Computed values

With HSE06, we obtain for an ultrathin sheet of trigonal manganese disulfide (space group P-3m1) (2-layer) (remark: doubtful) a theoretical electronic band gap of 0.41 eV. As measured, bulk MnS2 (Pa-3) has a band gap of 2.0 eV (approximate value quoted from Zhou et al.).
Calculations on a (11-20)-oriented rhombohedral BaAuGa₂ surface (space group R-3m) (thickness t = 4.4 Å) with r2SCAN yield a mean distance to the closest neighbouring atom of 2.829 angstrom, a separation of the film's two opposite outermost atomic planes of 2.460 angstrom and a min. internuclear distance of 2.584 angstrom.
With PET-OMat-S (machine-learned potential), we obtain for Cd substituting for Al (site 1 of 3) in Ca2Pt3CuAl4 (space group C222) (1 in 12) a substitution energy of 1.21 eV.
With r2SCAN, we obtain for a (001)-oriented orthorhombic TiV₅W₆ surface (space group Immm) (thickness t = 6.5 Å) a vacuum work function of 4.95 eV.